At the PBE+D3(BJ) level, nickel phosphorus trisulfide (NiPS$_3$) in C2/m, #12 (biaxially strained by +1% in the (001) plane) shows a cell length a of 5.806 Å, a b of 10.06 Å, a lattice constant c of 6.427 Å, a calculated density of 3.445 g/cm³, a mean nearest-neighbour distance of 2.120 Å and a minimum distance from Ni to its nearest neighbors of 2.417 Å. As measured, NiPS3 (monoclinic layered, C2/m) has a = 5.816, b = 10.074, c = 6.621 Å (single crystal, 293 K, single-crystal XRD, on the paper's own axes). At the MACE-MPA-0 (machine-learned potential) level, SnN in Fm$\bar{3}$m, #225 shows a G$_{VRH}$ of 58.83 GPa, a polycrystalline Young's modulus (Hill) of 156.7 GPa, an elastic constant C$_{11}$ of 253.2 GPa, an elastic constant C$_{12}$ of 106.1 GPa and an elastic constant C$_{44}$ of 50.66 GPa. At the PBE level, FeNiO$_2$ in C2/m, #12 (biaxially strained by +1% in the (100) plane) (remark: doubtful) shows a DOS within ~0.4 eV of E$_F$ of 0.725 states/eV per atom. According to PBE, Au$_3$CuSn$_4$ in P$\bar{3}$m1, #164 has an enthalpy of formation of -0.16 eV/atom.